Computed values

With PBE+D3(BJ), we obtain for Mo2 S8 Ta1 W1 in Pmm2 (+3.6% uniaxial strain along [100]) an average volume per atom of 18.0 Å^3/atom.
Calculations on Al1 Ga3 In2 Sb6 in P3m1 with PBEsol yield an average volume per atom of 30.6 Å^3/atom.
Calculations on wurtzite CdSe with r2SCAN yield an average volume per atom of 28.8 Å^3/atom. Experiment gives it a volume of 28.05 Å³/atom (diffraction).
Calculations on B1 Co7 P2 Pr2 in P6/mmm with PBE yield an average volume per atom of 13.3 Å^3/atom.
Calculations on Cd2 Hg3 Te6 Zn1 in P3m1 (P3m1 order with 20% unlike pairs) with PET-OMAD-S (machine-learned potential) yield an average volume per atom of 33.4 Å^3/atom.
With PBE, we obtain for BaSrZr2O6 in R3m an average volume per atom of 15.0 Å^3/atom.
Calculations on K3 Nb2 O9 Ta1 in Cm (+3% biaxial strain in the (001) plane) with SevenNet-0 (machine-learned potential) yield an average volume per atom of 14.0 Å^3/atom.
Calculations on Al2SeS in Pmn21 with MACE-MPA-0 (machine-learned potential) (remark: doubtful: it relaxed to a cell whose proportions differ from the given one's by over 8%) yield an average volume per atom of 25.2 Å^3/atom.
Calculations on Co2 Mn1 Ni1 in Pmma (+1% uniaxial strain along [010]) with MEAM (force field) yield an average volume per atom of 11.2 Å^3/atom.
With PW91, we obtain for high-temperature clinoenstatite (MgSiO3) in C2/c (+1.5% biaxial strain in the (001) plane) an average volume per atom of 11.3 Å^3/atom. Measurements on unstrained MgSiO3 (Pbca) find a volume of 10.39 Å³/atom (diffraction).
With PET-MAD-S 1.6+D3(BJ) (machine-learned potential), we obtain for O8 Si3 Zr1 in Fmm2 (-3% uniaxial strain along [001]) an average volume per atom of 20.1 Å^3/atom.
Calculations on CdHgS2 in P3m1 with rSCAN yield an average volume per atom of 25.7 Å^3/atom.